First-principles data

As measured, bulk Pt3Te4 (trigonal layered mitrofanovite, R-3m) has a band gap of 0 eV (metallic, no gap). MS-B86bl gives the (11-20) surface of mitrofanovite Pt3Te4 (R-3m) (6.0 Å film) a theoretical band gap of 0.00 eV. DFT-HSE06 predicts that the (100) surface of BaPt2GeBi (P21/m) (4.8 Å film) has a theoretical band gap of 0.00 eV.